When Cr2O3 (R-3c) is measured, the shear modulus is 129 GPa, the Young's modulus is 276 GPa (possibly elevated), the Poisson's ratio is 0.266 (isotropic average of measured elastic constants), the C11 is 374 GPa (single crystal), the C12 is 148 GPa (single crystal) and the C13 is 175 GPa (single crystal). When Cr2O3 (R-3c) is calculated with r2SCAN+U, the isotropic shear modulus is 120 GPa, the isotropic Young's modulus is 308 GPa, the isotropic Poisson's ratio is 0.280, the elastic constant C11 is 371 GPa, the elastic constant C12 is 153 GPa and the elastic constant C13 is 173 GPa. In experiments on HfCoSb (F-43m), the Young's modulus is 192 GPa (half-Heusler, polycrystal, PEM). When half-Heusler HfCoSb is calculated with DFT-HSE06, the isotropic shear modulus is 94.8 GPa, the isotropic Young's modulus is 237 GPa, the isotropic Poisson's ratio is 0.250, the elastic constant C11 is 310 GPa, the elastic constant C12 is 81.4 GPa and the elastic constant C13 is 81.4 GPa. Experiment gives Pd (Fm-3m) a shear modulus of 50 GPa (fcc, 293 K), a Young's modulus of 121 GPa, a Poisson's ratio of 0.393 (polycrystal, 291 K, cast), a C11 of 227.1 GPa (cubic, single crystal) and a C12 of 176.04 GPa (fcc, single crystal, 300 K, adiabatic). When Pd is calculated with BLYP, the isotropic shear modulus is 30.3 GPa, the isotropic Young's modulus is 84.6 GPa, the isotropic Poisson's ratio is 0.394, the elastic constant C11 is 153 GPa, the elastic constant C12 is 123 GPa and the elastic constant C13 is 123 GPa. We ran MS2 on chalcopyrite CuGaS2 (I-42d) and found that its isotropic shear modulus is 36.9 GPa, its isotropic Young's modulus is 96.6 GPa, its isotropic Poisson's ratio is 0.309, its elastic constant C11 is 114 GPa, its elastic constant C12 is 68.3 GPa and its elastic constant C13 is 69.4 GPa. As measured, FeB (Pnma) has a Young's modulus of 343.23 GPa (293 K) and a Poisson's ratio of 0.15. When beta-FeB is calculated with DFT-PBEsol, the isotropic shear modulus is 145 GPa, the isotropic Young's modulus is 377 GPa, the isotropic Poisson's ratio is 0.302, the elastic constant C11 is 401 GPa, the elastic constant C12 is 288 GPa and the elastic constant C13 is 208 GPa. In experiments on OsB2 (Pmmn), the Young's modulus is 410 GPa (polycrystal, nanoindentation). We ran PBE0 on orthorhombic OsB₂ (Pmmn) and found that its isotropic shear modulus is 183 GPa, its isotropic Young's modulus is 466 GPa, its isotropic Poisson's ratio is 0.272, its elastic constant C11 is 625 GPa, its elastic constant C12 is 179 GPa and its elastic constant C13 is 126 GPa. We ran BEEF-vdW on BaMn2P2 (I4/mmm) and found that its isotropic shear modulus is 35.6 GPa, its isotropic Young's modulus is 86.4 GPa, its isotropic Poisson's ratio is 0.211, its elastic constant C11 is 114 GPa, its elastic constant C12 is 14.5 GPa and its elastic constant C13 is 27.4 GPa. We ran revPBE+D3 on α-BeH2 (Ibam) and found that its isotropic shear modulus is 31.3 GPa, its isotropic Young's modulus is 70.3 GPa, its isotropic Poisson's ratio is 0.122, its elastic constant C11 is 68.0 GPa, its elastic constant C12 is 2.5 GPa and its elastic constant C13 is 2.4 GPa. When NiSi (Pnma) is measured, the Young's modulus is 132 GPa (average in polycrystalline thin film). We ran DFT-r2SCAN on MnP-type NiSi (Pnma) and found that its isotropic shear modulus is 92.0 GPa, its isotropic Young's modulus is 236 GPa, its isotropic Poisson's ratio is 0.283, its elastic constant C11 is 299 GPa, its elastic constant C12 is 175 GPa and its elastic constant C13 is 97.1 GPa. In the lab, Be2B (Fm-3m) shows a shear modulus of 123 GPa (ceramic, ultrasonic velocity). We ran SCAN on antifluorite Be₂B and found that its isotropic shear modulus is 117 GPa, its isotropic Young's modulus is 278 GPa, its isotropic Poisson's ratio is 0.191, its elastic constant C11 is 268 GPa, its elastic constant C12 is 91.6 GPa and its elastic constant C13 is 91.6 GPa. Measurements on ZrCoSb (F-43m) find a Young's modulus of 201 GPa. We ran r2SCANh on half-Heusler ZrCoSb and found that its isotropic shear modulus is 90.5 GPa, its isotropic Young's modulus is 226 GPa, its isotropic Poisson's ratio is 0.252, its elastic constant C11 is 307 GPa, its elastic constant C12 is 74.5 GPa and its elastic constant C13 is 74.5 GPa. As measured, Ti2SnC (P63/mmc) has a shear modulus of 83.9 GPa, a Young's modulus of 207.4 GPa and a Poisson's ratio of 0.24. We ran r2SCAN+D3 on Ti₂SnC MAX phase and found that its isotropic shear modulus is 106 GPa, its isotropic Young's modulus is 258 GPa, its isotropic Poisson's ratio is 0.219, its elastic constant C11 is 291 GPa, its elastic constant C12 is 88.5 GPa and its elastic constant C13 is 81.1 GPa. We ran r2SCANh on PbCrO4 (P21/c) and found that its isotropic shear modulus is 21.7 GPa, its isotropic Young's modulus is 56.5 GPa, its isotropic Poisson's ratio is 0.300, its elastic constant C11 is 109 GPa, its elastic constant C12 is 20.2 GPa and its elastic constant C13 is 29.5 GPa. When LiI (Fm-3m) is measured, the shear modulus is 10.89 GPa (rock salt, single crystal, 295 K, Hill average of single-crystal constants, ultrasonic pulse), the Young's modulus is 27.45 GPa (NaCl structure, polycrystal, 298 K, Voigt-Reuss-Hill average of single-crystal constants, from single-crystal elastic constants), the Poisson's ratio is 0.264 (single crystal, 300 K), the C11 is 29.07 GPa (NaCl structure, single crystal, 298 K, adiabatic, ultrasonic) and the C12 is 14 GPa (300 K). We ran PBE+D3 on LiI (Fm-3m) and found that its isotropic shear modulus is 17.0 GPa, its isotropic Young's modulus is 41.4 GPa, its isotropic Poisson's ratio is 0.217, its elastic constant C11 is 46.9 GPa, its elastic constant C12 is 13.1 GPa and its elastic constant C13 is 13.1 GPa. We ran vdW-DF3-opt2 on MnB₄ (P2₁/c) and found that its isotropic shear modulus is 241 GPa, its isotropic Young's modulus is 561 GPa, its isotropic Poisson's ratio is 0.164, its elastic constant C11 is 531 GPa, its elastic constant C12 is 91.7 GPa and its elastic constant C13 is 105 GPa. We ran AM05 on SmScO3 (Pnma) and found that its isotropic shear modulus is 85.3 GPa, its isotropic Young's modulus is 219 GPa, its isotropic Poisson's ratio is 0.286, its elastic constant C11 is 305 GPa, its elastic constant C12 is 117 GPa and its elastic constant C13 is 129 GPa.